DFT results

Q: What does rMS-RPBEl give for CoZrO₃ in R-3?
A: The maximum local spin moment is 2.678 μB.

Task: estimate the PBEsol result for PrSCl in P4/nmm (applied [110]–[001] shear of +1.2%).
Answer: maximum local spin moment 1.924 μB and shear stress 0.412 GPa

Q: What does HSE06 give for CsTlRuBr₆ in P4₂/mmc?
A: The maximum local spin moment is 1.665 μB.

Q: What does PBE+U give for TaRuMn₂O₈ in Imm2?
A: The maximum local spin moment is 3.850 μB.

Experimentally, unstrained NiTiO3 (trigonal, R-3) has an ordered moment of 2.2 μB (for Ni, 4.2 K).
Task: estimate the PBEsol result for ilmenite NiTiO₃ in R-3 (+2% uniaxial deformation along [0001], cell otherwise fixed).
Answer: maximum local spin moment 1.497 μB, strain energy 3.041 meV atom⁻¹ and uniaxial normal stress (compression negative) 5.301 GPa

Task: estimate the PBEsol+SOC result for MgVO₂ in C2/m.
Answer: maximum local spin moment 2.160 μB and maximum on-site orbital magnetic moment (absolute value) 0.026 μB

In experiments on Ba2MnWO6 (Fm-3m), the ordered moment is 4.5 μB (for Mn, give or take 0.1, at 2 K, by neutron diffraction, on a powder).
Task: estimate the HSEsol result for double perovskite Ba₂MnWO₆ (remark: not the ground state).
Answer: maximum local spin moment 4.551 μB

Task: estimate the HSE06 result for Pu₃Sn in P4mm ((100) plane strained biaxially by +1.5%) (remark: doubtful: the result may have an error that comes from the set-up or the analysis).
Answer: maximum local spin moment 5.244 μB

Q: What does MS2 give for FrCrTe₂ in R-3m (using the FrCrSe₂ cell parameters)?
A: The maximum local spin moment is 2.939 μB.

Task: estimate the SCAN result for La2FeCoO6 in R-3 (-1.5% uniaxial strain along [0001]).
Answer: maximum local spin moment 3.965 μB

Q: What does PBEsol give for Sr₂FeAsO₆ in I4/m (spins antiparallel between neighbouring (101) planes)?
A: The maximum local spin moment is 3.829 μB, the median optical transition energy is 3.615 eV and the ΔE relative to the FM-initialized calculation is -104.5 meV per Fe atom.

Q: What does LDA give for Pb₂Mn₂STe₃ in C2/m (remark: not the ground state)?
A: The maximum local spin moment is 4.489 μB.

Task: estimate the PBEsol result for SrCrO₂ in P4/mmm ((100) plane strained biaxially by -1%).
Answer: maximum local spin moment 2.765 μB, strain energy 2.448 meV atom⁻¹ and mean in-plane normal stress in the tension-positive convention -2.792 GPa

Task: estimate the r2SCAN+rVV10 result for ScInGaTiO₆ in R3 (using the ScInGaCrO₆ cell parameters).
Answer: maximum local spin moment 0.725 μB

Q: What does HSE06 give for Cr5NiTe8 in P2/m (-1% biaxial strain in the (001) plane) (remark: doubtful)?
A: The maximum local spin moment is 3.485 μB.

In the lab, unstrained UPd2Si2 (I4/mmm) shows an ordered moment of 2.3 μB (for U).
Q: What does HSE06 give for UPd₂Si₂ in I4/mmm ((001) plane strained biaxially by +2.4%) (remark: doubtful: the result may have an error that comes from the set-up or the analysis)?
A: The maximum local spin moment is 2.481 μB.